DFT results

## rhombohedral zirconium aluminum gallium oxide (Zr₁₂AlGaO₂) in R3̄, no. 148, biaxially strained by +1.5% in the (0001) plane
PBEsol results
average volume per atom: 19.4 Å3/atom

## Nb2WSi3C6 in P3m1
PET-OMat-S (machine-learned potential) results
average volume per atom: 12.2 Å3/atom

## monoclinic lead bismuth tantalum oxide (Pb₂BiTaO₆) in C2/m, no. 12, biaxially strained by -2% in the (100) plane
rev-vdW-DF2 results
average volume per atom: 15.1 Å3/atom

## chalcopyrite CdSnP₂
r2SCAN results
average volume per atom: 25.5 Å3/atom

## tetragonal titanium niobium telluride (TiNbTe) in P4/nmm, no. 129
r2SCAN+D3(BJ) results
average volume per atom: 21.0 Å3/atom

## monoclinic Pb₃BeSSe₃ in Cm, no. 8
SG4 results
average volume per atom: 26.1 Å3/atom

## trigonal iron oxide (Fe₆O) in P3̄1m, no. 162
HSE06 results
average volume per atom: 12.2 Å3/atom

## KCdCrBr6 in P312, -1% biaxial strain in the (0001) plane
SevenNet-l3i5 (machine-learned potential) results
average volume per atom: 34.2 Å3/atom

## tetragonal Ag₂Bi₂ZrO₄Se₂ in I4/mmm, no. 139, biaxially strained by +0.75% in the (001) plane
PET-OMAD-S (machine-learned potential) results
average volume per atom: 16.3 Å3/atom

## orthorhombic strontium tantalum oxide (Sr₂Ta₂O₇) in Cmc2₁, no. 36, under uniaxial strain of +1.5% in the [010] direction
PBEsol results
average volume per atom: 14.1 Å3/atom
experiment: unstrained Sr2Ta2O7 (Cmc21): volume 13.84 Å³/atom (diffraction)

## monoclinic calcium ruthenium tantalum oxide (Ca₂RuTaO₆) in C2/m, no. 12
r2SCAN results
average volume per atom: 11.9 Å3/atom

## monoclinic cadmium mercury zinc sulfide (Cd₂Hg₃ZnS₆) in Cm, no. 8, at a pressure of 8 GPa
PBEsol results
average volume per atom: 21.8 Å3/atom